Simulation summary

Within HSE06 hybrid DFT, polar orthorhombic (Pca21) ZrO2 with Tm on 12.5% of the cation sites and compensating vacancies on 3.12% of the O sites (stress-free, one quasi-random Zr28Tm4O62 cell) (remark: not checked against measurements; the polar phase is strongly distorted) is found to have a lattice constant a of 5.255 Å, a lattice constant b of 5.103 Å and a lattice constant c of 5.130 Å. Within DFT (PBEsol), Y-substituted polar orthorhombic HfO2 with Y on 12.5% of cation sites and 3.12% of the O sites vacant to compensate it (film orientation (001), 0% biaxial strain, Hf28Y4O62 simulation cell, one quasi-random structure) (remark: not checked against measurements) is found to have a lattice constant a of 5.239 Å, a lattice constant b of 5.055 Å and a lattice constant c of 5.106 Å. halite-structured AlN with a cation-site Zn occupancy of 18.8% and compensating nitrogen vacancies making up 6.25% of the N sublattice (stress-free, Al39Zn9N45 SQS supercell, one configuration) was studied in r2SCAN meta-GGA (remark: not checked against measurements), where its lattice constant a equals 4.105 Å. Within DFT (PBEsol), rock salt GaN with Sc on 41.7% of the cation sites (stress-free, one quasi-random Ga28Sc20N48 cell) is found to have a lattice constant a of 4.337 Å. rock salt AlN with Lu on 16.7% of the cation sites (stress-free, one quasi-random Al40Lu8N48 cell) was studied in DFT-LDA (remark: not checked against measurements), where its lattice constant a equals 4.158 Å. polar o-HfO2 co-doped on the cation sublattice with Ga (12.5%) and Ta (12.5%) (stress-free, Hf24Ga4Ta4O64 SQS supercell, one configuration) was studied in r2SCAN meta-GGA (remark: not checked against measurements), where its lattice constant a equals 5.337 Å, its lattice constant b equals 4.975 Å and its lattice constant c equals 5.035 Å. Within RPBE, half-Heusler MgCuSb [F-43m] is found to have a lattice constant a of 6.316 Å. When it is measured, a = 6.152 Å (cubic fluorite-like). perovskite CaTiO3 with 3 Y for Ca and 3 Al for Ti in 8 formula units (one quasi-random cell, stress-free, space group P1, pseudocubic axes a ≤ b ≤ c) was studied in DFT (PBEsol) (remark: not checked against measurements), where its lattice constant a equals 3.751 Å, its lattice constant b equals 3.766 Å, its lattice constant c equals 3.778 Å and its volume per formula unit equals 53.35 Å³. perovskite SrTiO3 with 1 Ti replaced by Zr in a supercell of 4 formula units (P1 phase, (001) film, biaxial strain of -1%, a ≤ b in pseudocubic notation) was studied in DFT-LDA (remark: not checked against measurements; for one orientation of the dopants), where its lattice constant a equals 3.869 Å, its lattice constant b equals 3.869 Å, its lattice constant c equals 3.972 Å, its volume per formula unit equals 59.46 Å³ and its mean bond angle at the anions that join octahedra equals 167.9 degrees. wurtzite Al0.667Mg0.167Zr0.167N, 180° domain wall, (10-10) wall plane (zigzag inversion domain wall IDB*, one random distribution of the alloying elements, 216 sites in the model) was studied in r2SCAN+rVV10, where its lattice constant a (of a single domain) equals 3.252 Å and its lattice constant c (of a single domain) equals 5.002 Å. Within r2SCAN meta-GGA, zb-Al0.67Sc0.33N:Y with Y on 8.33% of cation sites (stress-free, Al28Sc16Y4N48 SQS supercell, one configuration) (remark: not checked against measurements) is found to have a lattice constant a of 4.609 Å. Within DFT-LDA, polar orthorhombic (Pca21) ZrO2 with Lu on 12.5% of the cation sites and compensating vacancies on 3.12% of the O sites (stress-free, one quasi-random Zr28Lu4O62 cell) (remark: not checked against measurements) is found to have a lattice constant a of 5.192 Å, a lattice constant b of 5.053 Å and a lattice constant c of 5.070 Å. Within DFT (PBEsol), a periodically repeated stack of (100)-oriented TiO2 and HfO2 layers on a common anatase lattice (1 and 1 cation planes in turn, stress-free, space group P21/m, the ideal anatase cell's axes) (remark: not checked against measurements) is found to have a lattice constant a of 3.912 Å, a lattice constant b of 3.867 Å, a lattice constant c of 10.019 Å, a volume per formula unit of 37.88 Å³ and a largest deviation of a cell angle from 90° of 1.8 degrees. anatase TiO2 with 2 Y for Ti and 2 F for O in 8 formula units (lowest arrangement found, stress-free, space group P-1, the ideal anatase cell's axes a ≤ b) was studied in DFT (PBEsol) (remark: not checked against measurements; the anatase cell is partly reconstructed), where its lattice constant a equals 3.660 Å, its lattice constant b equals 3.744 Å, its lattice constant c equals 10.774 Å, its volume per formula unit equals 36.46 Å³ and its largest deviation of a cell angle from 90° equals 8.9 degrees. cation-substituted wurtzite AlN with 25 Mg and 25 Zr atoms per 100 cation sites and the dopants filling whole columns normal to the basal plane (unstrained Al24Mg12Zr12N48 supercell) was studied in DFT-LDA (remark: not checked against measurements), where its lattice constant a equals 3.315 Å and its lattice constant c equals 4.911 Å. Within DFT-LDA, GaN with dual cation substitution by Zn (33.3%) and Nb (16.7%) in the layered-hexagonal (h-BN-type) phase, layers held planar (stress-free, Ga24Zn16Nb8N48 SQS supercell, one configuration) (remark: not checked against measurements) is found to have a lattice constant a of 3.346 Å and a lattice constant c of 4.653 Å. polar orthorhombic (Pca21) Hf0.5Zr0.5O2 with La on 3.12% of the cation sites and F on 1.56% of the anion sites (stress-free, one quasi-random Zr16Hf15LaO63F cell) was studied in r2SCAN meta-GGA (remark: not checked against measurements), where its lattice constant a equals 5.285 Å, its lattice constant b equals 5.074 Å and its lattice constant c equals 5.104 Å. perovskite SrTiO3 with 4 Ca for Sr in 8 formula units (one quasi-random cell, (001) film at 0% biaxial strain, space group Pm, pseudocubic axes a ≤ b) was studied in DFT (PBEsol) (remark: not checked against measurements; for one orientation of the dopants), where its lattice constant a equals 3.863 Å, its lattice constant b equals 3.863 Å, its lattice constant c equals 3.843 Å and its volume per formula unit equals 57.35 Å³. Within RPBE, L12 Cu3Pd [Pm-3m, no. 221] is found to have a lattice constant a of 3.7612 Å. Experimentally, it has a = 3.662 Å (α', ordered Cu3Au type). wz-Al0.67Sc0.33N with a cation-site B concentration of 8.33% (film orientation (0001), -3% biaxial strain, Al28Sc16B4N48 simulation cell, one quasi-random structure) was studied in DFT (PBEsol) (remark: not checked against measurements), where its lattice constant a equals 3.154 Å and its lattice constant c equals 5.085 Å. polar orthorhombic (Pca21) Hf0.5Zr0.5O2 with Sb on 12.5% of the cation sites and compensating vacancies on 3.12% of the O sites (stress-free, one quasi-random Hf14Zr14Sb4O62 cell) was studied in DFT-LDA (remark: not checked against measurements), where its lattice constant a equals 5.257 Å, its lattice constant b equals 5.030 Å and its lattice constant c equals 5.046 Å. Ga2O3 [C2/m] (β-gallia-type structure, axes b < c < a, β = 104°) was studied in r2SCAN meta-GGA, where its lattice constant a equals 12.273 Å, its lattice constant b equals 3.045 Å, its lattice constant c equals 5.818 Å and its cell angle β equals 103.79 degrees. Within r2SCAN meta-GGA, SnNiSc [P-62m, no. 189] is found to have a lattice constant a of 7.176 Å and a lattice constant c of 3.542 Å. Measurements on it find a = 7.202, c = 3.533 Å. Within DFT-LDA, polar orthorhombic (Pca21) ZrO2 with Ce on 6.25% of the cation sites ((001) film at -2% biaxial strain, one quasi-random Zr30Ce2O64 cell) (remark: not checked against measurements) is found to have a lattice constant a of 5.124 Å, a lattice constant b of 4.942 Å and a lattice constant c of 5.136 Å.